First-principles data

When the (010) surface of VSn2 [Fddd] (9.5 Å film) is calculated with PBEsol, the work function is 4.18 eV.

When a substitutional nickel impurity at the titanium site in ordered Ba₀.₅Sr₀.₅TiO₃ [I4mm, tetragonal] (1 in 6) is calculated with HSE06, the calculated gap between filled and empty levels is 0.991 eV.

When Ga₂NP [P3m1, trigonal] is calculated with PET-OMAD-S (machine-learned potential), the elastic constant C44 is 49.17 GPa.

When pyrite-type palladium diselenide is calculated with r2SCAN, the density of states within about 0.4 eV of the Fermi level is 0.538 states/eV per atom.

We ran PBE+D3 on the (112̄0) facet of ordered ZnSe₀.₅Te₀.₅ [P3m1, trigonal] (8.3 Å film) and found that its electron affinity is 3.50 eV.

We ran PBE on the (110) surface of AlB2P3 [Cmc21] (15.5 Å film) and found that its mean distance to the nearest neighbour is 2.030 Å, its distance between the film's outermost nuclei is 13.81 Å and its shortest distance between two atoms is 1.896 Å.

We ran MS2 on hexagonal close-packed aluminum and found that its density of states within about 0.4 eV of the Fermi level is 0.405 states/eV per atom.

We ran PBEsol on the (112̄0) facet of 3R-CuRhO₂ (9.2 Å film) (remark: doubtful: the gap is so narrow that the bands may be crossed or inverted) and found that its calculated band gap is 0.02 eV. In experiments on bulk CuRhO2 (3-layer polytype, R-3m), the band gap is 1.9 eV (powder, absorption edge in diffuse reflectance).

When Cd5Se3Te2 [Imm2] is calculated with PBE, the calculated band gap is 0.27 eV. Experimentally, CdSe0.6Te0.4 (hexagonal, P63mc) has a band gap of 1.55 eV (film, optical absorption).

When the (101) facet of Cu₂Al₃ [I4/mmm, tetragonal] (8.2 Å film) is calculated with r2SCAN (remark: doubtful: it includes the strain energy of another functional's geometry), the surface energy is 1.25 J/m2.

When O3-sodium cobalt oxide is calculated with r2SCAN, the calculated band gap is 1.74 eV.

When WMoSe3Te [P2/m] is calculated with LDA, the hole mass (harmonic mean over directions) is 1.123 m_e.

We ran rev-vdW-DF2 on the (110) facet of TaTi [Pm3̄m, cubic] (6.9 Å film) and found that its work function is 4.91 eV.

We ran r2SCAN on Ga substituting for Be in BeCdHgSe3 [P3m1] (1 in 4) and found that its lattice constant a is 4.172 Å, its lattice constant c is 10.29 Å, its mean distance from the doped site to its 4 nearest neighbours is 2.641 Å and its change in volume per atom is 3.625 %.

When a substitutional oxygen impurity at the nitrogen site (next to 3 Hf and 3 Zr) in Hf₂Zr₂CN₃ [R3̄m, rhombohedral] (8.33% O) is calculated with PBE, the lattice constant a is 3.252 Å, the lattice constant c is 31.89 Å, the mean distance from the doped site to its 6 nearest neighbours is 2.378 Å and the change in volume per atom is 0.142 %.

We ran r2SCAN on hafnia [Pbca, orthorhombic] and found that its lattice constant a is 5.162 Å, its lattice constant b is 5.292 Å, its lattice constant c is 10.14 Å, its density is 10.09 g/cm³, its mean distance to the nearest neighbour is 2.094 Å and its shortest distance between two atoms is 2.052 Å. In the lab, HfO2 (Pbca) shows a = 5.06, b = 10.017, c = 5.228 Å (diffraction, on the paper's own axes). In the lab, HfO2 (phase not stated) shows a density of 10.2 g/cm³.

We ran LDA on Hf₂ZrS₅Se [P3m1, trigonal] (remark: doubtful: it includes the strain energy of another functional's geometry) and found that its energy of formation is -1.73 eV/atom.

We ran PBEsol on the (111) facet of fcc platinum (11.5 Å film) (remark: doubtful: it includes the strain energy of another functional's geometry) and found that its surface energy is 1.92 J/m2. As measured, Pt (Fm-3m) has a mean surface energy of 2.28 J/m² (polycrystal).

When Ta₈CoNi₃ [P422, tetragonal] is calculated with PBEsol (remark: doubtful: it includes the strain energy of another functional's geometry), the energy of mixing from Ta2Co and Ta2Ni in the I4/mcm structure is -2.638 meV/atom.

When the (010) facet of NbWO₄ [Cmmm, orthorhombic] (14.1 Å film) is calculated with PBEsol, the density of states within about 0.2 eV of the Fermi level is 0.489 states/eV per atom.

We ran PBEsol on InAl₂As₂Sb [Imm2, orthorhombic] and found that its hole mass (harmonic mean over directions) is 0.120 m_e.

We ran LDA+SOC on a freestanding sheet of tantalum disulfide [R3̄m, rhombohedral] (4 layers) and found that its work function is 5.38 eV. In experiments on TaS2 (P63/mmc), the work function is 5.6 eV.

When a neutral vacant carbon site (next to 1 Ge and 3 Si) in Ge₃Si₂C [Cm, monoclinic] (36-atom cell) is calculated with PBEsol, the density of states within about 0.4 eV of the Fermi level is 0.130 states/eV per atom.

When V substituting for W in NaNbWO6 [R3] (1 in 4) is calculated with optB88-vdW (remark: doubtful), the net spin moment of the cell is 0.327 μB and the largest spin moment on one atom is 0.026 μB.

When the (100) facet of YSc₂InN₄ [I4̄m2, tetragonal] (6.9 Å film) is calculated with PBEsol, the calculated band gap is 0.89 eV.

We ran PBEsol on SrCaTiMnO₆ [Pmmm, orthorhombic] and found that its mean distance from Ca to its 12 nearest neighbours is 2.682 Å.

We ran PBEsol on the (110) surface of TiNbCN [P4/mmm] (6.6 Å film) (remark: doubtful: it includes the strain energy of another functional's geometry) and found that its surface energy is 1.61 J/m2.

We ran PBE+D3 on a freestanding sheet of SbAsP₂ [P1, triclinic] (4 layers) and found that its calculated band gap is 0.00 eV.

When the (101̄0) facet of ordered Mg₀.₅Zn₀.₅O [R3̄m, rhombohedral] (5.3 Å film) is calculated with PBE+D3 (remark: doubtful: it includes the strain energy of another functional's geometry), the surface energy is 1.87 J/m2.

We ran revPBE on CoNiAl₂ [Pmc2₁, orthorhombic] (remark: doubtful: it includes the strain energy of another functional's geometry) and found that its energy of formation is -0.44 eV/atom.

When La₂PN [P4/mmm, tetragonal] is calculated with PET-OMAD-S (machine-learned potential), the energy of mixing from LaN and LaP in the Fm-3m structure is 190.2 meV/atom.

We ran PW91 on ZB indium arsenide and found that its volume is 29.3 Å³/atom. In experiments on it, the volume is 27.79 Å³/atom (diffraction).